Calculated properties

CuAl$_{5}$O$_{8}$ (F-43m, cubic) by DFT-LDA => computed band gap 1.02 eV
SrMgTe$_{2}$ (R-3m, rhombohedral) by HSE06 hybrid DFT => computed direct gap E$_{g}$,dir 2.814 eV, direction-averaged hole mass m$_{h}$ (harmonic mean) 0.314 m₀
Ni$_{2}$SnO$_{4}$ (Fd-3m, cubic), lattice fixed to that of Ni$_{2}$GeO$_{4}$ by PBEsol+DMFT => maximum PM-phase persistent d-shell moment 1.837 μ_B, largest instantaneous d-shell magnetic moment 1.882 μ_B
K2Na2TiTe4 (C222), -2% biaxial strain in the (100) plane by HSE06 hybrid DFT => a 7.102 Å, b 14.43 Å, lattice parameter c 7.150 Å, ρ$_{calc}$ 3.094 g cm⁻³, mean nearest-neighbor separation 2.933 Å, shortest Na–X distance (X in the first shell) 3.014 Å
TaPSe (Immm) by r2SCAN meta-GGA => Debye temperature from elastic wave velocities 380.6 K
rock-salt MgSe, [111] axis strained uniaxially by -4.5% by HSE06 hybrid DFT => computed direct gap E$_{g}$,dir 3.291 eV; vs experimental value: unstrained MgSe (zinc blende, F-43m): band gap 4.05 eV (300 K)
rutile (TiO$_{2}$) by LDA+U => mean atomic volume 10.5 Å3/atom; vs experimental value: volume 10.39 Å³/atom (300 K, diffraction)
MnSc$_{2}$S$_{2}$Se$_{2}$ (P1, triclinic) by SevenNet-l3i5 (machine-learned potential) => compression modulus 25 GPa